DFT results

Al2NAs (space group No. 115) by DFT (LDA) -> density of states within about 0.2 eV of the Fermi energy 0.230 states/eV per atom, average v_F 4.757 10⁵ m/s
antiperovskite Sc3InN (space group Pm-3m), +1% biaxial strain in the (001) plane by DFT (PBE) -> atomic volume 18 Å^3/atom; vs measured: unstrained Sc3InN (Pm-3m): volume = 17.60 Å³/atom (diffraction)
Ti4NbN5 (space group R-3m), +3% uniaxial strain along [0001] by DFT (LDA) -> mean transverse normal strain -0.843 %
RbAu5 (space group P6/mmm) by DFT (LDA) -> density of states within about 0.2 eV of the Fermi energy 0.206 states/eV per atom
lanthanum yttrium sulfide (space group No. 156) by DFT (LDA) -> calculated direct gap E_g,dir 2.001 eV; vs measured: LaYS3 (P21/m): band gap = 2.0 eV (at an unstated temperature)
Pt2Ni2SiGe3 (space group No. 6), +2% biaxial strain parallel to (001), zero out-of-plane strain by DFT (PBEsol) -> density of states within about 0.2 eV of the Fermi energy 0.346 states/eV per atom, energy difference ΔE with respect to the unstrained lattice 12.74 meV per atom, mean in-plane stress (negative in compression) 6.888 GPa
BaSr2Hf3O9 (space group P4/mmm) by DFT (PBEsol) -> atomic volume 14 Å^3/atom
Ta3Si5C8 (space group No. 81) by PET-OMAD-S (machine-learned potential) -> C44 96.37 GPa, isotropic Poisson ratio (VRH) 0.316, longitudinal sound velocity v_l (polycrystalline) 6.729 km/s, polycrystalline transverse sound velocity 3.490 km/s, Debye temperature from elastic wave velocities 511.4 K
magnesium zinc sulfide (Mg5Zn3S8) (space group No. 160) by MACE-MPA-0+D3(BJ) (machine-learned potential) -> formation enthalpy -1.2 eV/atom
barium carbide (space group No. 139), fixed SrC2 cell by DFT (PBEsol) -> avg. NN distance r_NN 1.752 Å, average distance from the Ba site to its 10 nearest neighbors 2.899 Å
barium calcium tin oxide (Ba2CaSn3O9) (space group No. 164) by DFT (PBEsol) -> effective mass of electrons 0.18 m0
sodium lanthanum oxide (space group No. 166) by PBE+U -> atomic volume 16 Å^3/atom
BaSe2 (space group I4/mmm) by DFT (PBE) -> lowest zone-centre optic mode frequency (negative when imaginary) 66.86 cm^-1
Ni3Sn2Sb2 (space group C2/m) by PET-OMat-S (machine-learned potential) -> atomic volume 18 Å^3/atom
NbZrCrN3 (space group I4mm), -1% biaxial strain in the (001) plane by DFT (PBE) -> density of states within about 0.4 eV of the Fermi energy 0.404 states/eV per atom, energy difference ΔE with respect to the unstrained lattice 3.658 meV per atom, mean in-plane stress (negative in compression) -5.509 GPa
tetragonal lead titanate (space group No. 99), (110) biaxial strain, ε = +1.6% by DFT (PBEsol) -> calculated energy band gap 1.7 eV